Compound; Symmetry; System; Method; Remark; Result; experimental value
TiV2I6; P-3m1; double counting: following, kelvin: 600; PBEsol+DMFT at 600 K, paramagnetic; -; "DMFT band gap in the paramagnetic phase 1.0 eV; largest long-lived local moment of the paramagnet along a single axis from dynamical mean-field theory 3.0 μ_B; maximum DMFT instantaneous local moment √⟨m_z²⟩ 3.12 μ_B"; -
cubic Cs3FrCl4; Im-3m; -; r2SCAN+rVV10; -; enthalpy of formation -2.32 eV per atom; -
tetragonal FeW4Si2B; I4/mcm; -; r²SCAN; -; magnetization M 0.28 μ_B/atom; -
tetragonal AuBiBr6; P42/m; -; HSE; -; computed minimum direct band gap 1.89 eV; -
SrPrVO4; I4mm; -; r2SCAN+U; 4f moments left out; "highest magnetic moment on any atom 1.42 μ_B; volume magnetization μ0M 0.00 T; E(lowest non-FM order) − E(FM) -62 meV per magnetic atom"; -
Th3O4NH; P3m1; -; r²SCAN; -; cell volume per atom 14.7 Å³/atom; -
Fe2WO6; Fdd2; -; r2SCAN+U; -; cell volume per atom 11.5 Å³/atom; Fe2WO6 (Pbcn): volume 10.59 Å³/atom (diffraction)
CeMn3Cr4O12; Im-3; -; r2SCAN+U; -; "density ρ 5.75 g/cm3; energy relative to competing phases 5 meV/atom"; -
cubic Re7U4Si6; Im-3m; -; GGA-PBE; -; "density ρ 14.35 g/cm3; cohesive energy per atom 6.78 eV per atom; total DOS at the Fermi energy 1.05 per eV per atom"; -
CsYZn3Se5; R3m; -; HSE; -; computed electronic band gap 2.51 eV; -
orthorhombic ScCoCsTe3; Cmcm; -; r²SCAN; -; "highest magnetic moment on any atom 2.22 μ_B; volume magnetization μ0M 0.00 T; E(lowest non-FM order) − E(FM) -77 meV per magnetic atom"; -
monoclinic Mn5B16; P2/m; -; r²SCAN; the magnetic order is undecided; magnetization M 0.02 μ_B/atom; -
Sr2SnCl6; Immm; -; r2SCAN+rVV10; -; enthalpy of formation -2.33 eV per atom; -
scheelite-type WPbO4; I41/a; -; r2SCAN+rVV10; -; "density ρ 8.52 g/cm3; energy relative to competing phases -74 meV/atom; cohesive energy per atom 5.92 eV per atom"; density 8.24 g/cm³
monoclinic WMn2Br7; C2/m; -; r2SCAN+U+rVV10; -; enthalpy of formation -0.96 eV per atom; -
tetragonal MoRuCoO6; P42nm; -; r2SCAN+rVV10; -; cell volume per atom 9.9 Å³/atom; -